Simulation summary

Formula; Symmetry; System; Method; Result; experiment
Ca2AgMg; P21/m; -; HSE; calculated band gap 0.00 eV; -
NbMoS4; R-3m; superlattice with 1/1 periodicity; RPA@r2SCAN; formation energy -0.95 eV per atom; -
CuAuSn; I4/mmm; -; r2SCAN+SOC; calculated band gap 0.00 eV; -
CuNiZn2Ge; P2/c; 2 + 2 superlattice; HSE12s; calculated band gap 0.00 eV; -
C49-titanium disilicide; -; -; GGA-PBEsol; volume 13.9 Å³ per atom; TiSi2 (Fddd): volume = 14.14 Å³/atom (diffraction)
MgZnC3; P2/m; 1 + 1 superlattice; GGA-PBEsol; volume 12.1 Å³ per atom; -
AlGaSnBi2; P4/nmm; superlattice with 1/1 periodicity; GGA-PBEsol; density of states within about 0.4 eV of the Fermi level 0.526 states/eV per atom; -
FeCoNiPt; Pmm2; superlattice with 1/1 periodicity; GGA-PBEsol; magnetic moment 1.37 μB per atom; Fe0.25Co0.25Ni0.25Pt0.25 (alloy, Fm-3m): saturation moment per atom = 1.456 μB (50 K, isothermal magnetization curve)